First-principles data

[PET-OMat-S (machine-learned potential)] Ti2PtSi2 (space group P4/mbm) (remark: without LO-TO splitting): highest phonon wavenumber at q = 0 (without LO–TO splitting) = 474 cm^-1
[DFT-HSE06] Cu2HgSnSe3Te (space group #8) (remark: doubtful): computed VBM–CBM gap = 0.32 eV
[DFT-r2SCAN] Li2AgAsS4 (space group #121), (100) in-plane biaxial strain of +1.5%: mean atomic volume = 21.1 Å^3/atom
[DFT-HSE06] ZrTiZn (space group #123): lowest zone-center optical phonon frequency (negative if imaginary) = 110.9 cm^-1
[DFT-HSE06] Ca2CuO4 (space group I4/mmm): lowest zone-center optical phonon frequency (negative if imaginary) = 137.8 cm^-1
[WC] HfZrRu2Bi2 (space group #115), keeping the HfZrRu2Sb2 lattice: density of states within about 0.2 eV of the Fermi energy = 1.247 states/eV per atom
[OFR2] Sc2MoB6 (space group P6/mmm): E_form = -0.82 eV/atom
[DFT-r2SCAN] ZrAuGa (space group #216): a-axis lattice constant = 6.264 Å, D_calc = 9.674 g/cm³, mean NN distance = 2.712 Å, minimum first-shell coordination distance d_min of Au = 2.712 Å, longest Au–X distance (X = first-shell neighbor) = 2.712 Å
[DFT-PBEsol] RbCsSc2Se4 (space group P-6m2), on the lattice of RbCsSc2S4: computed minimum vertical band gap = 1.930 eV
[PET-MAD-S 1.6 (machine-learned potential)] MgTlInZnF6 (space group #216): E_form = -2.68 eV/atom
[TM] Nb4AlC2P (space group #187): density of states within about 0.2 eV of the Fermi energy = 0.368 states/eV per atom
[HISS] TaW2MoP4 (space group P3m1): density of states within about 0.2 eV of the Fermi energy = 0.290 states/eV per atom
[AM05] Ca2AgCuAs2 (space group #187), keeping the Sr2AgCuAs2 lattice: density of states within about 0.2 eV of the Fermi energy = 0.146 states/eV per atom
[DFT-r2SCAN] RbZnP (space group P-6m2): E_form = -0.55 eV/atom
[MACE-MPA-0 (machine-learned potential)] LaTaN2O (space group #26): bulk modulus = 171 GPa
[DFT-PBEsol] NbV3Au3 (space group P6mm) (remark: not the ground state; doubtful): mean atomic volume = 16.0 Å^3/atom
[DFT (LDA)] Pt3S4Se2 (space group #156) (remark: doubtful: it includes the strain energy of another functional's geometry): E_form = -0.47 eV/atom
[DFT-HSE06] zinc-blende SiGe (space group #216), ε_[110] = +1.5%, uniaxial: mean atomic volume = 21.6 Å^3/atom
[AM05] BaLaCuO4 (space group I4mm), +2% biaxial strain in the (001) plane: density of states within about 0.2 eV of the Fermi energy = 0.243 states/eV per atom
[WC] GaAlN2 (space group #123) (remark: without LO-TO splitting): highest phonon wavenumber at q = 0 (without LO–TO splitting) = 657 cm^-1
[DFT-PBEsol] MgLa2SiO6 (space group #87): static k value = 25.3
[DFT-HSE06] PbSnO3 (space group #160): computed minimum vertical band gap = 4.041 eV [experimental value: PbSnO3 (Fd-3m): band gap = 2.8 eV (powder, UV-vis diffuse reflectance)]
[DFT-r2SCAN] W3N (space group #182) (remark: without LO-TO splitting): highest phonon wavenumber at q = 0 (without LO–TO splitting) = 622 cm^-1
[DFT-HSE06] Ca2PtGaO6 (space group #148), external pressure of 16 GPa: density of states within about 0.2 eV of the Fermi energy = 0.262 states/eV per atom